Computed values

crystal	space group	system	theory	remark	result	measured
C15 CaAl2	Fd-3m	at 0.5 GPa	PBEsol+D3	-	calculated band gap 0.00 eV	-
δ′-Ti2N	-	-1% biaxial strain in the (001) plane	DFT (PBEsol)	-	lattice constant a 4.067 Å; lattice constant c 8.825 Å; density 4.994 g/cm³; mean distance to the nearest neighbour 2.039 Å; shortest distance from Ti to its first shell of neighbours 2.039 Å; longest distance from Ti to its first shell of neighbours 2.040 Å	unstrained Ti2N (I41/amd): a = 4.149, c = 8.786 Å (powder neutron diffraction); unstrained Ti2N (P42/mnm): density 4.91 g/cm³ (X-ray density)
Ge4SSe7	C2, no. 5	+1% biaxial strain in the (010) plane	PBE+D3(BJ)	doubtful: it relaxed to a cell whose proportions differ from the given one's by over 8%	electron effective mass 0.50 electron masses	-
HfZrSiGe	Pmm2, no. 25	-	PET-OMat-S (machine-learned potential)	-	lowest optical phonon at the zone centre (negative if imaginary) -58.07 cm⁻¹	-
BeGeBi2	P3m1	-	PET-OMAD-S (machine-learned potential)	without LO-TO splitting	highest zone-center phonon 445 cm⁻¹	-
CuPt2Co	I-4m2, no. 119	-	SevenNet-l3i5 (machine-learned potential)	-	volume 13.7 Å³ per atom	-
InCrScC	P-6m2, no. 187	-	DFT (PBEsol)	-	magnetic moment 0.33 μB per atom	-
Ni2RuSi6	P-3m1, no. 164	+4.5% shear strain between [11-20] and [1-100]	r2SCAN meta-GGA	-	density of states within about 0.2 eV of the Fermi level 0.243 states/eV per atom; energy relative to the unstrained cell 5.031 meV/atom; shear stress 2.645 GPa	-